DFT results

Formula & Space group & System & Method & Remark & Result & experimental value \\
\hline
Ru-Pt-Al compound Ru3PtAl4 & R-3m & (11-20) face, 10.5 Å thick & r²SCAN & - & mean distance to the nearest neighbour 2.546 Å; distance between the film's outermost nuclei 8.496 Å; shortest distance between two atoms 2.528 Å & - \\
ordered Cd0.2Zn0.8S & Cm & - & DD-r²SCANH & - & calculated widest gap near the Fermi level 3.458 eV; calculated gap between filled and empty levels 3.458 eV & Cd0.2Zn0.8S (alloy, F-43m): band gap 3.25 eV (film, 190 nm, optical absorption) \\
Sc-Sn compound Sc5Sn3 & P63/mcm & Ga_Sn defect, substituted fraction x = 1/12 & HSE06 & doubtful: it includes the strain energy of another functional's geometry & substitution energy 0.33 eV & - \\
Ir-Co compound Ir2Co3 & I4/mmm & Pd_Ir defect, substituted fraction x = 1/10 & HSE06 & - & largest spin moment on one atom 2.240 μB & - \\